Q: What does optB86b-vdW give for AgCuAlTe3 (space group P1) (on the lattice of AgMnAlTe3)?
A: The DOS within ~0.4 eV of E_F is 0.547 states/eV per atom.

Task: estimate the r²SCAN+SOC result for TiGeTe₄ (space group P2₁2₁2, #18).
Answer: DOS within ~0.4 eV of E_F 0.544 states/eV per atom

Task: estimate the GW (G0W0 from PBEsol) result for 2H-molybdenum ditelluride (space group P6₃/mmc, #194) ([1-100], [0001] shear strain component = +4.5%).
Answer: calculated electronic band gap 1.0 eV
Experimentally, unstrained MoTe2 (2H (alpha), P63/mmc) has a band gap of 0.96 eV (77 K, scanning tunneling spectroscopy).

Task: estimate the optB88-vdW result for Ba₂PbSnSe₃S (space group Pm, #6).
Answer: E_form -1.4 eV/atom

Task: estimate the r²SCAN+rVV10 result for Pb₄At₅I₃ (space group Cm, #8).
Answer: mean At–neighbor distance (3 nearest neighbors) 3.308 Å and mean I–neighbor distance (3 nearest neighbors) 3.245 Å

Q: What does sX-LDA give for MnTlSn (space group I4mm)?
A: The largest on-site spin moment is 4.601 Bohr magnetons.

Q: What does DFT-PBEsol give for ZnSnF6 (space group R-3) (-3% biaxial strain in the (0001) plane)?
A: The lowest zone-center optical phonon frequency (negative if imaginary) is 120.2 cm-1, the one-third of the trace of the high-frequency dielectric tensor is 2.450, the long-wavelength refractive index n_∞ averaged over polarisation directions is 1.565 and the double refraction (n_e − n_o) is 0.022.

Task: estimate the HISS result for Cd₂HgMgSSe₃ (space group Pm, #6).
Answer: electron effective mass m* 0.14 m0

Task: estimate the MS-B86bl result for BaPtN (space group P4₂/mmc, #131) (remark: doubtful: it includes the strain energy of another functional's geometry).
Answer: E_form -0.5 eV/atom

Task: estimate the DFT-PBEsol result for Mg2Zn2S3Te (space group P3m1) (at 6 GPa).
Answer: atomic volume 21 Å³ per atom

Task: estimate the SCAN result for LaSH (space group P-6m2).
Answer: hole effective mass m_h* harmonically averaged over directions 0.466 m0

Task: estimate the MN15-L result for Mg₂ZrN₂ (space group P-3m1, #164) (uniaxial [0001] strain of -3%, laterally clamped).
Answer: DOS within ~0.2 eV of E_F 0.223 states/eV per atom

Q: What does N12 give for RhNiAg4 (space group Pmmm) (on the lattice of RhPdAg4)?
A: The DOS within ~0.2 eV of E_F is 0.798 states/eV per atom and the largest on-site spin moment is 0.516 Bohr magnetons.

Task: estimate the DFT-PBEsol result for Al₂B₃P₅ (space group Imm2, #44) (remark: without LO-TO splitting).
Answer: highest phonon wavenumber at q = 0 (without LO–TO splitting) 732 cm-1

Q: What does DFT-r2SCAN give for FeAgO4 (space group I-4)?
A: The DOS within ~0.2 eV of E_F is 0.348 states/eV per atom, the spin polarization around the Fermi energy is 62.03 %, the Hill-averaged shear modulus G_H is 17.03 GPa, the modulus of elasticity (Hill average) is 41.87 GPa, the C11 is 81.97 GPa and the C12 is -14.01 GPa.

Task: estimate the PET-OMat-S (machine-learned potential) result for Mg₂ZrIn (space group P4/mmm, #123) (remark: without LO-TO splitting).
Answer: highest phonon wavenumber at q = 0 (without LO–TO splitting) 262 cm-1

Task: estimate the r²SCAN+SOC result for nickel germanide (space group P2₁3, #198) (remark: doubtful: the average over energy may be far from the value at the Fermi level itself, and can even change the other way).
Answer: DOS within ~0.2 eV of E_F 0.381 states/eV per atom

Task: estimate the DFT-r2SCAN result for LaFe₂Ge₂ (space group I4/mmm, #139) (uniaxial [100] strain of +1.6%, laterally clamped) (remark: without LO-TO splitting).
Answer: highest phonon wavenumber at q = 0 (without LO–TO splitting) 312 cm-1

Task: estimate the LDA (VWN) result for YPdAu4 (space group R3m) (remark: doubtful: the average over energy may be far from the value at the Fermi level itself, and can even change the other way).
Answer: DOS within ~0.2 eV of E_F 0.482 states/eV per atom

Task: estimate the DFT-r2SCAN result for CdZn3S3Se (space group R3m).
Answer: atomic volume 22 Å³ per atom

Q: What does rev-vdW-DF2 give for Hf₂SiPTe₂ (space group P-4m2, #115)?
A: The DOS within ~0.4 eV of E_F is 0.239 states/eV per atom.

Task: estimate the HSE12s result for ordered NbAs₀.₁₂₅P₀.₈₇₅ (space group Cmm2, #35) (+1.6% equibiaxial strain in (010)).
Answer: atomic volume 16 Å³ per atom

Q: What does DFT-PBEsol give for ScHgGaAl (space group Pmmm, #47)?
A: The bulk modulus K is 88 GPa.

Q: What does PET-OMat-S (machine-learned potential) give for Au₂MnGeS₄ (space group I-4, #82)?
A: The highest Γ-point phonon frequency of the simulation cell is 352.9 cm-1.